Computed values

Experimentally, AlTa2 (Nb2Al type, P42/mnm) at ambient pressure has a = 9.828, c = 5.232 Å. Experimentally, AlTa2 (P42/mnm) at ambient pressure has a density of 12.774 g/cm³ (X-ray). Within r²SCAN, sigma-phase AlTa2 (pressure: 2.5 GPa) is found to have a unit-cell parameter a of 9.862 Å, a lattice parameter c of 5.173 Å, a volumetric mass density of 12.84 g/cm^3, a mean distance to the closest neighbouring atom of 2.643 Å, a minimum first-shell distance around Al of 2.666 Å and a d_max from Al to its first coordination shell of 3.050 Å.
Within PBEsol, Al5Ir (space group R-3c, #167) (-1.6% (0001) biaxial strain) is found to have a unit-cell parameter a of 4.596 Å, a lattice parameter c of 28.91 Å, a volumetric mass density of 6.161 g/cm^3, a mean distance to the closest neighbouring atom of 2.643 Å, a minimum first-shell distance around Ir of 2.658 Å and a d_max from Ir to its first coordination shell of 2.847 Å.
Within PBE, MoMnB2 (space group I41md) is found to have a unit-cell parameter a of 3.050 Å, a lattice parameter c of 16.28 Å, a volumetric mass density of 7.565 g/cm^3 and a mean distance to the closest neighbouring atom of 2.036 Å.
Experimentally, unstrained Mo3Te3Tl (P63/m) has a = 9.441 Å. Mo3Te3Tl (space group P63/m, #176) (-1.6% uniaxial deformation along [0001]) was studied in PBEsol, where its unit-cell parameter a equals 9.480 Å, its lattice parameter c equals 4.489 Å, its volumetric mass density equals 8.319 g/cm^3, its mean distance to the closest neighbouring atom equals 2.844 Å, its minimum first-shell distance around Te equals 2.819 Å and its d_max from Te to its first coordination shell equals 2.835 Å.
In the lab, AgCsF3 (I4/mcm) shows a = 6.489, c = 8.52 Å (powder, X-ray diffraction). Within r²SCAN, AgCsF3 (space group I4/mcm, #140) is found to have a unit-cell parameter a of 6.326 Å, a lattice parameter c of 8.730 Å, a volumetric mass density of 5.661 g/cm^3, a mean distance to the closest neighbouring atom of 2.325 Å, a minimum first-shell distance around Ag of 2.104 Å and a d_max from Ag to its first coordination shell of 2.183 Å.
Cd3HgTe4 (space group Pm, #6) was studied in PBE, where its unit-cell parameter a equals 7.657 Å, its lattice constant b equals 4.674 Å, its lattice parameter c equals 8.073 Å, its volumetric mass density equals 6.026 g/cm^3, its mean distance to the closest neighbouring atom equals 2.858 Å and its angle between the a and c axes of the conventional cell equals 90.00 degrees.
InN5Sc4 (space group Immm, #71) (+3% (001) biaxial strain) was studied in r²SCAN, where its unit-cell parameter a equals 3.315 Å, its lattice constant b equals 4.680 Å, its lattice parameter c equals 15.81 Å, its volumetric mass density equals 4.937 g/cm^3, its mean distance to the closest neighbouring atom equals 2.269 Å and its minimum first-shell distance around N equals 2.240 Å.
AlAs3Ga2 (space group Imm2, #44) (-1.6% (001) biaxial strain) was studied in PBEsol, where its unit-cell parameter a equals 3.963 Å, its lattice constant b equals 11.88 Å, its lattice parameter c equals 5.767 Å, its volumetric mass density equals 4.785 g/cm^3, its mean distance to the closest neighbouring atom equals 2.448 Å and its minimum first-shell distance around Al equals 2.445 Å.